Computed values

According to GGA-PBEsol, Fe at the Ni position (FeNi) (15-fold site) in Ni₅B₃ in #69 (1 out of 20) has a lattice constant a of 7.266 Å, a lattice constant b of 7.272 Å, a lattice constant c of 10.15 Å, a mean distance from the doped site to its 15 nearest neighbours of 2.439 Å and a change in volume per atom of -0.065 %.
At the GGA-PBEsol level, Mn at the Pt position (MnPt) (site 1 of 3) in Sr₂Pt₄Zn₃Ga in #21 (1 out of 12) shows a lattice constant a of 5.884 Å, a lattice constant b of 6.188 Å, a lattice constant c of 10.52 Å, a mean distance from the doped site to its 4 nearest neighbours of 2.582 Å and a change in volume per atom of 0.527 %.
At the r²SCAN level, Ca at the Sr position (CaSr) in SrRh₂B₂N in #139 (1 out of 5) shows a lattice constant a of 3.834 Å, a lattice constant c of 10.15 Å, a mean distance from the doped site to its 4 nearest neighbours of 2.654 Å and a change in volume per atom of -0.849 %.
According to r²SCAN, Y6PSe3S2 in C2/m has a lattice constant a of 6.909 Å, a lattice constant b of 11.97 Å and a lattice constant c of 7.027 Å.
At the r²SCAN level, Mn at the Sc position (MnSc) (4-fold site) in ordered Sc₁.₅Al₁.₅NO₃ in #12 (1 out of 6) shows a lattice constant a of 10.14 Å, a lattice constant b of 5.916 Å, a lattice constant c of 6.001 Å, a mean distance from the doped site to its 4 nearest neighbours of 1.976 Å and a change in volume per atom of -1.197 %.
At the r²SCAN level, C15 LaRh₂ in #227 shows a lattice constant a of 7.651 Å. In the lab, it shows a = 7.646 Å (C15, X-ray diffraction).
At the r²SCAN level, Ca₂H₃Br in #164 shows a lattice constant a of 3.899 Å, a lattice constant c of 6.860 Å, a density of 2.998 g/cm³, a mean distance to the nearest neighbour of 2.442 Å and a mean distance from Br to its 14 nearest neighbours of 3.239 Å. In the lab, Ca2H3Br (P-3m1) shows a = 3.914, c = 6.97 Å (cell quoted from ICSD entry 420928).
According to HSE06, Cs₂PtF₆ (cesium hexafluoroplatinate(IV)) in #164 has a lattice constant a of 6.288 Å, a lattice constant c of 5.131 Å, a density of 5.433 g/cm³, a mean distance to the nearest neighbour of 2.220 Å and a shortest distance between two atoms of 1.946 Å. Measurements on Cs2PtF6 (P-3m1) find a = 6.22, c = 5.01 Å (trigonal).
At the GGA-PBEsol level, Co₂Pt₃Ni₂ in #160 shows a lattice constant a of 2.645 Å and a lattice constant c of 44.24 Å.
At the GGA-PBEsol level, W at the vanadium position (W_{V}) (site 2 of 4) in V₃S₅ in #2 (1 out of 12) shows a lattice constant a of 5.546 Å, a lattice constant b of 6.668 Å, a lattice constant c of 7.752 Å, a mean distance from the doped site to its 6 nearest neighbours of 2.413 Å and a change in volume per atom of 0.810 %.
According to HSE06, Ga₂GeO₅ in #58 has a lattice constant a of 8.133 Å, a lattice constant b of 8.296 Å and a lattice constant c of 5.844 Å.
According to r²SCAN, Pd substituting for Sn in NiAs-type SnCu in P63/mmc (12.5% Pd) has a lattice constant a of 4.104 Å, a lattice constant c of 4.990 Å, a mean distance from the doped site to its 6 nearest neighbours of 2.662 Å and a change in volume per atom of -2.629 %.
At the r2SCAN+D3(BJ) level, MoVS₄ in #12 shows a lattice constant a of 24.63 Å, a lattice constant b of 3.166 Å, a lattice constant c of 5.504 Å, a density of 4.367 g/cm³, a mean distance to the nearest neighbour of 2.353 Å and a β of the conventional cell of 102.8 °.
At the r²SCAN level, ScMnAl in Imma shows a lattice constant a of 4.992 Å, a lattice constant b of 5.223 Å and a lattice constant c of 7.172 Å.
According to r²SCAN, Ta₄NbC₄ in #87 has a lattice constant a of 6.994 Å and a lattice constant c of 4.474 Å.
According to r²SCAN, θ-Al2O3 in C2/m has a lattice constant a of 11.80 Å, a lattice constant b of 2.909 Å, a lattice constant c of 5.619 Å, a density of 3.621 g/cm³, a mean distance to the nearest neighbour of 1.785 Å and a β of the conventional cell of 104.1 °. Experimentally, it has a = 11.86, c = 5.63 Å (powder, X-ray diffraction, on the paper's own axes) and a density of 3.69 g/cm³ (θ).